Simulation summary

Q: What does r2SCAN+U give for trigonal MnPdSeO₆ [#163]?
A: The G-modulus is 69 GPa and the Young's modulus of elasticity is 178 GPa.

Task: estimate the r2SCAN+rVV10 result for CsK2SnTe3 [P21/c].
Answer: ΔH_f -1.0 eV per atom

Q: What does G0W0@r2SCAN (with r2SCAN's spin-orbit coupling added) give for tetragonal Ca₂BiF [#129]?
A: The calculated lowest direct energy gap at the G0W0 level including spin–orbit interaction is 1.15 eV and the calculated E_g,dir − E_g (G0W0+SOC) is 0.24 eV.

Q: What does r2SCAN+rVV10 give for the (111) surface of Zr2CuGe4 [Cmcm]?
A: The γ_surf is 1.8 J m⁻².

Task: estimate the AMSET without the carriers' screening of phonons (r2SCAN's bands fitted to HSE06's, with spin-orbit coupling) result for zinc-blende GeSi [F-43m].
Answer: p-type Seebeck coefficient S (10¹⁹ cm⁻³, 600 K, AMSET) 380 uV/K, hole POP scattering rate at 600 K (undoped crystal) 0 per ps, fraction of hole scattering due to polar phonons in the pure crystal at 600 K 0.00 % and AMSET-predicted p-type electrical conductivity at a carrier density of 10¹⁹ cm⁻³ and T = 600 K 454 S/cm

Task: estimate the r²SCAN result for orthorhombic InGaO₂ [#46].
Answer: ε_elec from r2SCAN 8.62

Q: What does r2SCAN+rVV10 give for hexagonal antiperovskite Ba₃BiN?
A: The highest principal lattice thermal conductivity (LTC) at room temperature from an r2SCAN phonon BTE calculation is 2.79 W m⁻¹ K⁻¹.

Q: What does r²SCAN give for orthorhombic Ti₃AsN [#63]?
A: The ρ_ph(300 K) along the best-conducting direction (r2SCAN) is 35.55 μΩ-cm.

Q: What does Boltzmann equation in PET-MAD, on a structure that the potential relaxed and DFT didn't give for scheelite strontium tungstate [#88] (temperature: 300)?
A: The off-diagonal fraction κ_OD/κ_L at room temperature (phonon Boltzmann transport, MLFF) is 8.52 %, the 4ph share of the total scattering rate of heat-carrying phonons at room temperature (phonon BTE with an ML potential) is 7.7 %, the phonon mean-free-path at a normalised accumulated thermal conductivity of 0.5 at room temperature (Peierls–Boltzmann equation, ML interatomic potential) is 17.1 nm, the lattice thermal conductivity κ_a at room temperature (Boltzmann transport, ML potential) is 3.20 W m⁻¹ K⁻¹, the bb component of the lattice thermal conductivity tensor at room temperature (BTE with MLIP force constants) is 3.20 W m⁻¹ K⁻¹ and the lattice thermal conductivity along [001] at room temperature obtained by solving the BTE with MLIP force constants is 2.71 W m⁻¹ K⁻¹.
As measured, it has a thermal conductivity of 3.133 W/(m K) (in the basal plane, 303.15 K, laser flash diffusivity with DSC specific heat) and a thermal conductivity of 2.95 W/(m K) (along c, at 303 K, by the laser flash method, on a single crystal).

Q: What does r2SCAN, for the best-conducting or the mean polarisation give for rhombohedral Cu₅Ge [#155]?
A: The first plasmon energy E_p (best-conducting or mean polarisation) is 14.04 eV.

Task: estimate the r2SCAN+U result for LiCoAsO4 [Pnma].
Answer: calculated band-gap energy 3.0 eV

Task: estimate the r2SCAN+rVV10 result for AgIn2AsTe2 [I-4m2].
Answer: highest principal lattice thermal conductivity (LTC) at room temperature from an r2SCAN phonon BTE calculation 2.30 W m⁻¹ K⁻¹

Task: estimate the HSEsol result for monoclinic Mg₂CdTe₃ [#9].
Answer: net magnetic moment μ 0.0 Bohr magnetons per atom

Q: What does DD-r2SCANH with spin-orbit coupling give for monoclinic zirconium dioxide?
A: The calculated band-gap energy is 6.0 eV.
When ZrO2 (P21/c) is measured, the band gap is 5.83 eV (monoclinic, direct).

Task: estimate the r²SCAN result for tetragonal V₅S₄ [#87].
Answer: volume 15 A^3/atom
When it is measured, the volume is 14.47 Å³/atom (diffraction).

Q: What does r²SCAN give for Fe3Ni6Zn [P21/m]?
A: The density ρ is 8.72 g/cm3, the energy relative to competing phases is 34 meV per atom, the cohesive energy of the solid is 4.45 eV per atom and the electronic density of states at the Fermi level N(E_F) is 0.59 per eV per atom.

Q: What does HSE06 give for LaCrSe3 [Pnma]?
A: The calculated band-gap energy is 0.6 eV.

Task: estimate the Boltzmann equation in the hybrid HSE06 result for BiMg2MnO6 [P1] (temperature: 300).
Answer: average phonon linewidth-to-frequency ratio at room temperature from the Boltzmann transport equation with HSE06 1.50 % and off-diagonal fraction κ_OD/κ_L at room temperature from phonon Boltzmann transport at the HSE06 level 4.00 %

Task: estimate the TASK result for tetragonal AlTa₂O₆ [#136].
Answer: calculated TASK lowest direct band gap minus fundamental band gap 0.01 eV

Task: estimate the HSE06 result for orthorhombic Cu₃TaTe₂Se₂ [#35].
Answer: calculated band-gap energy 1.9 eV

Task: estimate the r²SCAN result for monoclinic ScZrCoSi₂ [#12].
Answer: ΔH_f -0.9 eV per atom

Q: What does r2SCAN+rVV10 give for a (010)-oriented monoclinic tin selenohypodiphosphate surface [#7]?
A: The VBM depth below vacuum is 5.7 eV.

Task: estimate the HSE06 result for monoclinic Mg₂Zn₃Se₅ [#5].
Answer: volume 24 A^3/atom

Task: estimate the r²SCAN result for trigonal magnesium orthogermanate [#164].
Answer: B_0 120 GPa
Measurements on Mg2GeO4 (Pnma) find a bulk modulus of 124.6 GPa (powder, synchrotron XRD in a diamond-anvil cell).